We ran HSE06 hybrid DFT on PbV<sub>2</sub> (I4/mmm, no. 139) (on the lattice of Ta2Pb) and found that its calculated E<sub>g</sub> is 0.0 eV.
When MnCaSiCO<sub>6</sub> (R3, no. 146) is calculated with WC, the calculated E<sub>g</sub> is 1.8 eV.
When SnHfS<sub>4</sub> (P-3m1, no. 164) (+1% biaxial strain in the (0001) plane) is calculated with DFT-LDA, the calculated E<sub>g</sub> is 0.7 eV.
We ran HSE12s+SOC on Ta<sub>6</sub>O (C2/m, no. 12) (-1.2% biaxial strain in the (001) plane) and found that its calculated E<sub>g</sub> is 0.0 eV.
We ran LAK on hexagonal Y2O2S (P-3m1) and found that its calculated E<sub>g</sub> is 3.7 eV. Measurements on it find a band gap of 4.7 eV.
When SnV<sub>2</sub> (I4/mmm, no. 139) (at 3 GPa) is calculated with r2SCAN meta-GGA, the calculated E<sub>g</sub> is 0.0 eV.
We ran HSE06 hybrid DFT on TlTeS (Cmcm, no. 63) (at 4.5 GPa) (remark: doubtful: it relaxed to a cell whose proportions differ from the given one's by over 8%) and found that its calculated E<sub>g</sub> is 0.0 eV.
When Zn<sub>2</sub>CdMgTe<sub>4</sub> (R3m, no. 160) is calculated with DSH+SOC, the calculated E<sub>g</sub> is 2.1 eV.
When CuTe (P4<sub>2</sub>/mnm, no. 136) is calculated with MS-B86bl, the calculated E<sub>g</sub> is 0.0 eV.
We ran DFT-LDA on Co<sub>3</sub>Rh<sub>2</sub> (I4/mmm, no. 139) and found that its calculated E<sub>g</sub> is 0.0 eV.
We ran DSH on CaBa<sub>3</sub>O<sub>4</sub> (Pm-3m, no. 221) and found that its calculated E<sub>g</sub> is 4.7 eV.
When PtNb<sub>5</sub> (C2/m, no. 12) is calculated with MS-PBEl, the calculated E<sub>g</sub> is 0.0 eV.
We ran HSE12s on Zr2Zn3Ge (Pmm2) and found that its calculated E<sub>g</sub> is 0.0 eV.
When ZnCd5S2Te4 (P3m1) is calculated with SOGGA, the calculated E<sub>g</sub> is 0.2 eV.
We ran r2SCAN meta-GGA on In<sub>2</sub>S<sub>3</sub> (C2/m, no. 12) (+2% biaxial strain in the (001) plane) and found that its calculated E<sub>g</sub> is 1.3 eV. As measured, unstrained In2S3 (beta, tetragonal, I41/amd) has a band gap of 2.0 eV (single crystal, optical absorption).
When Bi2SSeCl2 (Cm) is calculated with optB88-vdW, the calculated E<sub>g</sub> is 1.4 eV.